We ran SevenNet-l3i5 (machine-learned potential) on TaWMo2As2P2 (Pmm2) (2:2 superlattice) and found that its volume is 15.8 Å³ per atom.

When Cs2V2I3Br3 (P-3m1) (2 + 2 superlattice) is calculated with DFT-PBEsol (remark: not the ground state), the volume is 34.7 Å³ per atom.

We ran rSCAN on TaNbN2 (P-6m2) and found that its volume is 10.8 Å³ per atom.

We ran DFT-PBEsol on rutile HfO2 and found that its volume is 12.3 Å³ per atom. As measured, HfO2 (P21/c) has a volume of 11.53 Å³/atom (diffraction).

We ran PET-OMat-S (machine-learned potential) on Ga4P3As (Amm2) and found that its volume is 21.6 Å³ per atom.

When Cd3ZnTe2Se2 (Pm) is calculated with DFT-PBEsol, the volume is 29.3 Å³ per atom.

We ran DFT-PBEsol on TaWN (R3m) (1:1 superlattice) and found that its volume is 12.5 Å³ per atom.

We ran PET-OMAD-S (machine-learned potential) on AgAlSeS (I212121) (1:1 superlattice) and found that its volume is 22.3 Å³ per atom.